Hf2CBi (space group P6_3/mmc); r2SCAN; shear modulus of elasticity 56 GPa; elastic modulus 147 GPa
Mn5SiB2 (space group I4/mcm); r²SCAN+rVV10; shear modulus of elasticity 139 GPa; elastic modulus 330 GPa
NdVGe3 (space group P6_3/mmc); PBEsol; shear modulus of elasticity 74 GPa; elastic modulus 181 GPa
Ba2YIrO6 (space group Fm-3m); r2SCAN; shear modulus of elasticity 78 GPa; elastic modulus 199 GPa
Rh2Si (space group I4/mcm); r2SCAN; shear modulus of elasticity 64 GPa; elastic modulus 177 GPa
LaMnFeGe2 (space group I-4m2); r2SCAN; shear modulus of elasticity 59 GPa; elastic modulus 144 GPa
DyPdGe (space group Imm2); r2SCAN; shear modulus of elasticity 51 GPa; elastic modulus 132 GPa
D019 trititanium aluminide; PBEsol; shear modulus of elasticity 63 GPa; elastic modulus 161 GPa [experiment: shear modulus = 59 GPa, Young's modulus = 145 GPa (polycrystal, 298 K, stoichiometric binary)]
Ti2Re (space group P-3m1); r²SCAN+rVV10; shear modulus of elasticity 77 GPa; elastic modulus 205 GPa
ScMgAl2 (space group P4/mmm); r2SCAN; shear modulus of elasticity 66 GPa; elastic modulus 153 GPa
Nb3V (space group Cmcm); PBEsol; shear modulus of elasticity 23 GPa; elastic modulus 67 GPa
ZnIn4P4S (space group R3m); r2SCAN; shear modulus of elasticity 33 GPa; elastic modulus 85 GPa
CoV2Se4 (space group C2/m); PBEsol; shear modulus of elasticity 68 GPa; elastic modulus 171 GPa
Sr2HfS4 (space group Pbam); r²SCAN+rVV10; shear modulus of elasticity 33 GPa; elastic modulus 84 GPa
Sc5Mo2 (space group C2/m); r2SCAN; shear modulus of elasticity 18 GPa; elastic modulus 50 GPa
MgMn3O4 (space group Pm-3m); r²SCAN+U; shear modulus of elasticity 79 GPa; elastic modulus 205 GPa
CuSbSe (space group Pmn21); r2SCAN; shear modulus of elasticity 22 GPa; elastic modulus 60 GPa
PdSO4 (palladium sulfate) (space group C2/c); r2SCAN; shear modulus of elasticity 13 GPa; elastic modulus 32 GPa
SrPbSiO4 (space group P2_12_12_1); r2SCAN; shear modulus of elasticity 45 GPa; elastic modulus 111 GPa
Ga5As3Te3 (space group Pmm2); r2SCAN; shear modulus of elasticity 32 GPa; elastic modulus 78 GPa
Mg3Si2Se6 (space group P-31c); r²SCAN+rVV10; shear modulus of elasticity 30 GPa; elastic modulus 75 GPa
rock-salt PbSe (space group Fm-3m); r2SCAN; shear modulus of elasticity 30 GPa; elastic modulus 74 GPa [experiment: shear modulus = 25.4 GPa, Young's modulus = 64.8 GPa]
Co2CrGa Heusler alloy; r2SCAN; shear modulus of elasticity 94 GPa; elastic modulus 247 GPa
YNiGa3Ge (space group I4mm); r²SCAN+rVV10; shear modulus of elasticity 47 GPa; elastic modulus 121 GPa